DFT results

La4Pt2Zn3Ag3 (space group Fmm2) by GGA-PBEsol -> calculated E_g 0.00 eV
MgSnGe2O4 (space group I4mm) by LDA -> calculated E_g 1.47 eV
NaBaBi (space group F-43m) by MGGAC -> calculated E_g 1.76 eV
Sn₃S₂I₂ (space group C2/m, monoclinic) by HSE -> calculated E_g 1.33 eV
delafossite PdCoO₂, uniaxial strain ε = +1.5% along [0001] by TM -> calculated E_g 0.00 eV [experiment: unstrained PdCoO2 (delafossite, R-3m): band gap = 0 eV (metallic, no gap)]
CaPtZnAl₂ (space group I4mm, tetragonal) by vdW-DF-C09 -> calculated E_g 0.00 eV
ZrPd₃Au₂ (space group Cmmm, orthorhombic), (001) plane strained biaxially by +2% by WC -> calculated E_g 0.00 eV
CdPb3Sn2S6 (space group Pm), at 6 GPa by GGA-PBEsol -> calculated E_g 0.00 eV
TaF₄ (space group I4/mmm, tetragonal), (001) plane strained biaxially by -2% by r²SCAN+D3(BJ) -> calculated E_g 0.00 eV
Zr₂TiSe₃H₃I₃ (space group Cm, monoclinic) by DD-RSH-CAM -> calculated E_g 2.06 eV
Sr₄SbTe₂Cl (space group I4/mmm, tetragonal), (100) plane strained biaxially by -1.2% by HSE -> calculated E_g 1.67 eV
ordered SnS₀.₅Te₀.₅ (space group C2/m, monoclinic), lattice parameters set to Ge₂STe values by GGA-PBEsol -> calculated E_g 0.00 eV
Sr₄ZnCdBi₄ (space group Cm, monoclinic), (001) plane strained biaxially by +1.2% by PBE0 -> calculated E_g 0.86 eV
KSrBi (space group F-43m, cubic) by HSE -> calculated E_g 1.29 eV
SrPbF₆ (space group R-3, rhombohedral), lattice parameters set to BaPbF₆ values by MN12-SX -> calculated E_g 5.18 eV
BiSc3S2Te4 (space group R3m) by r²SCAN+D3(BJ)-ATM -> calculated E_g 0.96 eV